DFT results

1. Fe6In2N (Fm-3m): HSE06 hybrid DFT (remark: doubtful) D(E) averaged from about 0.2 eV below to about 0.2 eV above EF 0.297 states/eV per atom
2. intermetallic CoPt (Amm2): DFT (PBEsol) D(E) averaged from about 0.2 eV below to about 0.2 eV above EF 0.894 states/eV per atom, degree of spin polarisation around EF -62.80 %, maximum atom-resolved spin moment 1.888 Bohr magnetons [measured: CoPt (CuAuI type, P4/mmm): ordered moment 1.6 μB (for Co, atomically ordered)]
3. lutetium palladium antimonide LuPd₂Sb (Fm3̄m): rSCAN D(E) averaged from about 0.2 eV below to about 0.2 eV above EF 0.238 states/eV per atom, average vF 5.992 10⁵ m/s
4. silver tin bismuth telluride AgSnBi₂Te₄ (P2/m): r2SCAN meta-GGA D(E) averaged from about 0.2 eV below to about 0.2 eV above EF 0.605 states/eV per atom
5. InAl₃PBi₃ (Pmm2): LAK D(E) averaged from about 0.2 eV below to about 0.2 eV above EF 0.018 states/eV per atom
6. Pt6InGe (Fmmm): vdW-DF-cx D(E) averaged from about 0.2 eV below to about 0.2 eV above EF 0.651 states/eV per atom
7. NbCo3 (I4/mmm), at 1.5 GPa: DFT (PBEsol) D(E) averaged from about 0.2 eV below to about 0.2 eV above EF 1.125 states/eV per atom, average vF 2.413 10⁵ m/s, degree of spin polarisation around EF -24.56 %, maximum atom-resolved spin moment 0.849 Bohr magnetons, MAE per atom (> 0 for easy axis) 0.037 meV atom⁻¹, magnetocrystalline anisotropy energy density (positive for an easy axis) 0.506 MJ/m³
8. plutonium antimonide PuSb (P4/mmm): TM D(E) averaged from about 0.2 eV below to about 0.2 eV above EF 1.587 states/eV per atom, average vF 1.898 10⁵ m/s, degree of spin polarisation around EF 74.06 %, maximum atom-resolved spin moment 5.467 Bohr magnetons, ΔE relative to Pm3̄m -39.36 meV atom⁻¹ [measured: PuSb (Fm-3m): ordered moment 0.75 μB (for Pu, at a low temperature, by neutron diffraction, on a single crystal)]